DFT results

HfMoN (P3m1), in the unit cell of HfMoC | PBEsol | resistivity times mean free path, ρλ (in the basal plane) 14.20 10⁻¹⁶ Ω m² | resistivity times mean free path, ρλ (along c) 13.69 10⁻¹⁶ Ω m²
luzonite Ga3AlAs4 (P-43m) | GFN1-xTB (tight binding) | volume 23.4 Å³ per atom
LaAgV2O6 (P4/mmm) | PET-OMat-S (machine-learned potential) | volume 11.8 Å³ per atom
CaMn₂B₂O₆ (I4/mcm) | PBE+U | lattice constant a 9.421 Å | lattice constant c 6.255 Å
ScTaO₄ (P4̄m2) | r²SCAN (remark: without LO-TO splitting) | top optical phonon 690 cm⁻¹
SnGe (F-43m) | PBE | shear modulus (Hill average) 29.11 GPa | Young's modulus (Hill average) 71.54 GPa | elastic constant C11 72.14 GPa | elastic constant C12 29.81 GPa | elastic constant C44 36.05 GPa
Mg2Bi (I4/mmm) | SevenNet-l3i5 (machine-learned potential) | bulk modulus 41 GPa
Cu3Au-type Mg₃In | PET-OMat-S (machine-learned potential) | volume 22.6 Å³ per atom
VNbO₄ (Cmmm), -2% [100] uniaxial strain | PBEsol | net moment 0.31 μB per atom
AgH₄AsO₄ (P2/m) | PBE+D3(BJ) | density 4.180 g/cm³ | mean distance to the nearest neighbour 1.242 Å | lattice constant a 4.487 Å | lattice constant b 3.403 Å | lattice constant c 6.525 Å | β of the conventional cell 90.20 °
Hf₂ZrGeO₈ (P2/m) | PBEsol | lowest optical phonon at the zone centre (negative if imaginary) 85.75 cm⁻¹ | mean electronic relative permittivity 4.836 | long-wavelength refractive index (mean over directions) 2.199
α-quartz SiO₂ (P3₂21), at p = 6 GPa | PBE | volume 11.7 Å³ per atom [measured: SiO2 (P3221) at ambient pressure: volume = 12.58 Å³/atom (298 K, diffraction)]
V (Im3̄m) | CHGNet 0.3.0 (machine-learned potential) | shear modulus (Hill average) 47.02 GPa | Young's modulus (Hill average) 128.6 GPa | elastic constant C11 231.6 GPa | elastic constant C12 126.0 GPa | elastic constant C44 43.51 GPa | Poisson's ratio (Hill average) 0.367 [measured: shear modulus = 47.41 GPa (cubic, 298 K), Young's modulus = 128 GPa (bcc, 298 K), C11 = 227.95 GPa (cubic, single crystal, 300 K), C12 = 119 GPa (single crystal, 300 K), C44 = 42.6 GPa (cubic, single crystal, 293 K), Poisson's ratio = 0.36 (293 K)]
MnSnBi (Fmmm) | PBE | longest distance from Mn to its first shell of neighbours 2.969 Å
ordered Zr₀.₅Hf₀.₅O₂ (R3̄m) | PBEsol | volume 10.7 Å³ per atom
FeNiO₂ (P3m1), biaxial ε_∥ = -1.2%, (0001) plane | SevenNet-0 (machine-learned potential) | energy relative to the unstrained cell 2.275 meV/atom | mean in-plane stress, positive in tension -2.954 GPa
CuAlO2 (Pna21), +2% biaxial strain in the (010) plane | WC (remark: doubtful) | hole mass (harmonic mean over directions) 8.890 m_e [measured: unstrained CuAlO2 (delafossite 3R, R-3m): hole mass = 0.9 m_e (single crystal, in the basal plane, 300 K, ARPES)]
Y₃GaN₄ (Cmmm), in the unit cell of Y₃InN₄ | PBEsol | shear modulus (Hill average) 62.93 GPa | Young's modulus (Hill average) 163.5 GPa | Poisson's ratio (Hill average) 0.299 | longitudinal speed of sound in a polycrystal 6.121 km/s | transverse speed of sound in a polycrystal 3.277 km/s
NaZnCO₃F (P6̄m2) | r²SCAN | volume 11.2 Å³ per atom
AuIn₅S₈ (F4̄3m) | PBE | longitudinal speed of sound in a polycrystal 4.154 km/s | transverse speed of sound in a polycrystal 1.916 km/s | elastic Debye temperature 222.8 K
Rh2O3 (R-3c), +1.5% biaxial strain in the (10-10) plane, other dimensions held | PBEsol (remark: doubtful) | mean electron mass 2.68 electron masses
CuAlMo₂O₈ (P2) | r²SCAN (remark: doubtful) | mean electron mass 1.53 electron masses
CdZn₂Ga₂O₆ (R3m) | HSE06 | calculated smallest direct gap 1.918 eV
BiMnO₃ (P4mm) | LDA (remark: doubtful: it includes the strain energy of another functional's geometry) | energy relative to the R3m structure 13.80 meV/atom